[r²SCAN+rVV10] SiP2O7 in P63/m: V/N = 11.4 Å³/atom; vs measured: SiP2O7 (P21/c): volume 10.88 Å³/atom (diffraction)
[r²SCAN+rVV10] Tl2MgNiCl6 in P4/mmm: net magnetization = 0.00 μB/atom
[a learned potential, on a structure that the potential relaxed and DFT didn't] Sr7Mn3F20 in R-3m: volume after relaxation with a machine-learning interatomic potential instead of DFT = 14.58 Å³/atom, energy of formation ΔEf from a machine-learned interatomic potential at the geometry optimized with that potential rather than DFT = -3.843 eV/atom, machine-learned force field energy above the hull of competing phases (MLFF-optimised geometry, not optimised by DFT) = 38 meV/atom
[HSE06 hybrid DFT] CaZrSi2O7 in C2: computed band gap Eg = 6.62 eV
[HSE06 hybrid DFT] Na2W4O13 in Cm: computed direct band gap = 3.60 eV
[PBEsol+DMFT at 600 K] Ca2MnTe3 in P-3m1, double counting: following, kelvin: 600: magnetic-ion contribution to the states at the poorer edge of the DMFT gap (0 if there is no gap or a wide band sets it) = 2 %
[HSE06 hybrid DFT] SrCaS2 in R-3m: computed band gap Eg = 3.38 eV
[HSE06 hybrid DFT] NaAuTe in R-3c: computed band gap Eg = 2.01 eV
[r²SCAN+rVV10] NaBaVO4 in Cc: net magnetization = 0.00 μB/atom
[DD-RSH-CAM with spin-orbit coupling] CaPbCdCl6 in P-6: computed band gap Eg = 4.74 eV
[DFT (PBE)] KAs4O6I in P6/mmm: E_form = -1.28 eV/atom
[r2SCAN meta-GGA] Ag3SbS4 in Pmn21: E_form = -0.18 eV/atom
[r2SCAN meta-GGA] Zr2NiIn8 in P4/mmm: density = 8.14 g cm⁻³, cohesion energy = 3.46 eV/atom, D(EF) = 0.41 per eV per atom
[r²SCAN+rVV10] Cr2TiO6 in P21: largest atom-resolved magnetic moment = 1.81 μB, magnetization = 0.53 T, magnitude of the spin polarization at the Fermi level = 100 %, energetic preference for ferromagnetism over the lowest-lying alternative ordering = 12 meV per magnetic atom
[r2SCAN meta-GGA] CsRuSe2 in Fddd: largest atom-resolved magnetic moment = 1.17 μB, magnetization = 0.00 T, energetic preference for ferromagnetism over the lowest-lying alternative ordering = -48 meV per magnetic atom
[DFT (PBE)] zinc-blende GaSb in F-43m: E_form = -0.17 eV/atom; vs measured: formation enthalpy -45.91 kJ/mol (298 K, tin solution calorimetry)
[r²SCAN+rVV10] AsP in Cmc21: net magnetization = 0.00 μB/atom
[r2SCAN meta-GGA] Li2NiCuH6 in Fm-3m: V/N = 7.1 Å³/atom
[r2SCAN meta-GGA] EuHfZr2N4 in R-3m: K0 = 214 GPa
[PBEsol+DMFT at 600 K with U = 4.9 eV] La2MnMoO6 in P21/c, u: 4.9, double counting: following, kelvin: 600: magnetic-ion contribution to the states at the poorer edge of the DMFT gap (0 if there is no gap or a wide band sets it) = 68 %
[r2SCAN meta-GGA] NaMgBO3 in C2/m: V/N = 9.9 Å³/atom; vs measured: NaMgBO3 (C2/c): volume 10.02 Å³/atom (295 K, diffraction)
[r²SCAN+rVV10] HgPt2I6 in P21/c: density = 6.75 g cm⁻³, cohesion energy = 2.59 eV/atom
[HSE06 hybrid DFT] RbCuO in I4/mmm: computed direct band gap = 2.74 eV
[r2SCAN meta-GGA] SmRh3B in Pm-3m: V/N = 14.9 Å³/atom; vs measured: volume 14.76 Å³/atom (diffraction)